- zinc-blende GaN: AM05 computed maximum gap around the Fermi energy 1.497 eV, computed HOMO-LUMO energy gap ΔE_HL 1.497 eV [measured: band gap = 3.3 eV (cubic)]
- CdHgSeTe(11-20) in No. 160, d_slab = 4.5 Å: SevenNet-0 (machine-learned potential) surface energy σ 0.1 J/m^2
- LiGaSe2(110) in No. 122, d_slab = 4.2 Å: r2SCAN average nearest-neighbor distance ⟨d_NN⟩ 2.468 Å, distance between the top and bottom atomic planes of the slab 2.427 Å, shortest nearest-neighbor distance 2.431 Å
- MnFe2Co in No. 99: r2SCAN D(E) averaged from about 0.2 eV below to about 0.2 eV above E_F 0.887 states/eV per atom, average Fermi velocity 2.790 10⁵ m/s, spin polarisation near the Fermi level -22.44 %, maximum local spin moment 3.072 μ_B
- ordered AlAs0.5Sb0.5 in No. 160: PBE electron effective mass 0.10 m_0
- AgCuNiSn in F-43m: PBEsol V/N 15 Å3/atom
- CaMnSi in No. 129, neutral missing Si atom, 24-atom supercell, referenced to the pure elements: SevenNet-0 (machine-learned potential) ΔE_f 2.7 eV
- InGaAl2N4 in P-42m, neutral In-on-Al antisite, 32-atom cell, from the pure elements: r2SCAN ΔE_f 3.2 eV
- Nb5CN4 in I4/m, (110) surface, 9.9 Å film: PBEsol surface energy σ 1.8 J/m^2
- Ta5SbAs3 in No. 8: revPBE D(E) averaged from about 0.4 eV below to about 0.4 eV above E_F 0.351 states/eV per atom
- K, (0001)-cut slab, ~8 Å thick, outermost K replaced by Cs: PBE+SOC D(E) averaged from about 0.2 eV below to about 0.2 eV above E_F 1.258 states/eV per atom
- VSnSeS3, sheet: PBEsol (remark: doubtful: the cell and its end members may not have kept one structure) mixing enthalpy ΔH_mix with respect to VSnSe4 and VSnS4 in the same 2D structure -11.23 meV atom⁻¹
- Sr2HfZrS5O in Cm: LDA V/N 21 Å3/atom
- Pb2ZrTiO6 in No. 87: PBEsol hole conductivity effective mass (directional harmonic mean) 0.685 m_0
- CoTe2(010) in No. 58, d_slab = 18.6 Å: PBE work function Φ 4.6 eV
- Hf2CSn MAX phase, neutral missing Hf atom, calculated in a cell of 32 atoms: r2SCAN average outward displacement of the defect's nearest neighbors 0.107 Å, largest host-atom relaxation distance 0.107 Å
- ZrSeTe in P3m1: LDA D(E) averaged from about 0.2 eV below to about 0.2 eV above E_F 0.265 states/eV per atom, average Fermi velocity 4.278 10⁵ m/s
- ordered In0.5Ga0.5N in No. 160, neutral missing N atom (next to 1 Ga and 3 In), calculated in a cell of 28 atoms: LDA computed maximum gap around the Fermi energy 1.402 eV, computed HOMO-LUMO energy gap ΔE_HL 0.000 eV [measured: In0.5Ga0.5N (alloy, wurtzite, P63mc): band gap = 1.75 eV (film, 295 K, optical absorption)]
- TlIn3N4 in No. 156, Hg substitutional on In (site 2 of 3), site fraction 1/12: PBEsol (remark: doubtful) total spin moment per cell 0.150 μ_B, maximum local spin moment 0.033 μ_B
- PbF2, (001)-cut slab, ~8 Å thick, outermost Pb replaced by Sn: LDA electron affinity (EA) 2.9 eV
- HfSSe in No. 164, neutral missing S atom, 24-atom supercell, referenced to the pure elements: PBE+D3(BJ) (remark: doubtful: the cell isn't fully relaxed) ΔE_f 4.4 eV
- BaSrHf2O6 in Imm2, F substituting for O (site 2 of 3), 16.7% F: HSE06 (remark: doubtful) total spin moment per cell 0.259 μ_B, maximum local spin moment 0.080 μ_B
- Cd, (001)-cut slab, ~11 Å thick, outermost Cd replaced by Mn: optB86b-vdW D(E) averaged from about 0.2 eV below to about 0.2 eV above E_F 0.821 states/eV per atom, spin polarisation near the Fermi level -66.00 %, maximum local spin moment 3.883 μ_B
- NaSnP(11-20) in No. 186, d_slab = 7.9 Å: TPSS electron affinity (EA) 2.6 eV